First-principles data

formula, symmetry, case, method, remark, atomic volume [Å³ per atom], expt.
LaAgTa2O7, I-4m2, +2% uniaxial strain along [110], DFT-PBE, -, 15.2, -
NbO6RuSr2, "P4/mbm, #127", -, DFT (LDA), -, 12.1, -
IrNi4Pt3Si8, "Pm, #6", uniaxially strained by +1.6% along [100], SevenNet-0 (machine-learned potential), -, 13.8, -
Ga6P3As2Sb, Cm, -, BLYP+D3, -, 23.8, -
CoFe3, "P4/mmm, #123", -, DFT-PBEsol, -, 11.0, -
brookite O2Ti, "Pbca, #61", biaxially strained by +2.4% in the (001) plane, MACE-MPA-0 (machine-learned potential), -, 11.3, unstrained O2Ti (Pbca): volume 10.72 Å³/atom (diffraction)
NbO6TiV, "Cm, #8", biaxially strained by +3% in the (001) plane, MACE-MPA-0 (machine-learned potential), -, 12.4, -
B4Er4Ni13, "Cmmm, #65", -, DFT-PBE, -, 13.2, -
CCr2NNbRu, "Pm, #6", biaxially strained by +2% in the (001) plane, SevenNet-0 (machine-learned potential), doubtful: it relaxed to a cell whose proportions differ from the given one's by over 8%, 11.4, -
TaSi3C2Ge2, P3m1, at 15 GPa, DFT-PBEsol, -, 12.9, -
GeIrNiSi, "Pm, #6", biaxially strained by -0.75% in the (001) plane, PET-MAD-S 1.6 (machine-learned potential), -, 13.7, -
BiHf2KO6, "Fm-3m, #225", -, DFT (LDA), -, 13.3, -
rutile F2Zn, "P4_2/mnm, #136", -, MACE-MPA-0+D3(BJ) (machine-learned potential), -, 12.0, volume 11.55 Å³/atom (diffraction)
Ag2Pb, "P6/mmm, #191", -, PBE+D3(BJ), -, 21.5, -
Y2Fe2Co15, R-3m, -, DFT-PBE, -, 12.7, -
rock-salt TiC, Fm-3m, -, RPBE, -, 10.4, volume 10.13 Å³/atom (diffraction)
D022 Al3Ta, -, -, DFT-PBE, -, 15.9, "volume 15.75 Å³/atom (293 K, diffraction)"
Ge2SSe3Sn2, "Pm, #6", -, rev-vdW-DF2, -, 24.7, -
As2AuCuMn2, "P-4m2, #115", -, PET-OMat-S (machine-learned potential), -, 16.4, -
Sn2Ti2Zn2Zr, "Fmmm, #69", biaxially strained by -2% in the (010) plane, PET-OMAD-S (machine-learned potential), -, 17.4, -
Cu2Na2O6Te, "C2/m, #12", uniaxially strained by +1% along [001], MACE-MPA-0 (machine-learned potential), -, 13.2, "unstrained Cu2Na2O6Te (C2/m): volume 12.23 Å³/atom (200 K, diffraction)"
HfTi3O8, Cm, +1.2% biaxial strain in the (010) plane, GFN1-xTB (tight binding), -, 11.4, -
IrCoNi2Si8, P2/m, -, DFT-PBE, -, 13.8, -
AlIn3N2Sb2, "Pmm2, #25", uniaxially strained by -2.4% along [010], DFT-PBEsol, -, 21.8, -
LuO3Y, "P3m1, #156", -, revTPSS, -, 13.0, -
ordered GaP0.75As0.25, "Cm, #8", uniaxially strained by -3% along [010], GFN1-xTB (tight binding), -, 22.5, -
CoFeNi2, "Pmm2, #25", biaxially strained by +2.4% in the (100) plane, MEAM (force field), -, 11.5, -
CsLiNb2S6, R32, -, DFT (LDA), -, 21.0, -
Ge2N4Si, "Pm, #6", uniaxially strained by +2% along [010], PET-OMAD-S (machine-learned potential), -, 11.9, -
NbTi3O8, P2/m, +0.5% biaxial strain in the (010) plane, GFN1-xTB (tight binding), -, 9.5, -
Ge3LaRh, "I4mm, #107", -, DFT-PBE, -, 20.2, -
tetragonal GeS2, "I-42d, #122", -, vdW-DF-cx, -, 22.6, volume 22.88 Å³/atom (diffraction)